Computed values

InAlCdO4 [R3m]; HSE06 hybrid DFT; calculated band gap: 2.54 eV
W<sub>3</sub>Ge<sub>2</sub>Si<sub>4</sub> [Fmm2, orthorhombic]; TPSS; calculated band gap: 0.00 eV
MnAl [Pm-3m, cubic], lattice fixed to that of MnZn; RPBE; calculated band gap: 0.00 eV
cubic Ba2BiTaO6 [Fm-3m], +3% uniaxial strain along [111], other dimensions held; AM05; calculated band gap: 2.48 eV; vs measured: Ba2BiTaO6 (R-3): band gap 3.2 eV (film, 40 nm, optical absorption)
NaCuZnO<sub>2</sub> [I4mm, tetragonal], at 7.5 GPa; LAK; calculated band gap: 0.00 eV
MoSeTe [P-3m1, trigonal], biaxially strained by -3.6% in the (0001) plane; PBE+D3(BJ); calculated band gap: 0.47 eV
Zr<sub>2</sub>TaNbN<sub>4</sub> [Pmm2, orthorhombic], biaxially strained by -1% in the (001) plane; LDA (VWN); calculated band gap: 0.00 eV
ordered Ga<sub>0.5</sub>Al<sub>0.5</sub>N [P3m1, trigonal], uniaxial strain ε = +2% along [0001]; GW (G0W0@PBE); calculated band gap: 3.93 eV